DFT results

| compound | symmetry | case | method | average volume per atom [A^3/atom] | experimental value |
|---|---|---|---|---|---|
| cubic intermetallic HfZrPtCo | F4̄3m, no. 216 | - | MS0 | 17.3 | - |
| Zn2Sc3AlO8 | R-3m | - | PBEsol | 11.2 | - |
| trigonal barium calcium tin oxide Ba₃CaSn₂O₉ | P3̄m1, no. 164 | -1% isotropic strain within the (101̄0) plane | PBEsol | 14.9 | - |
| tetragonal intermetallic Au₃Cd | I4/mmm, no. 139 | - | r2SCAN | 18.1 | Au3Cd (P4/mmm): volume 17.46 Å³/atom (diffraction) |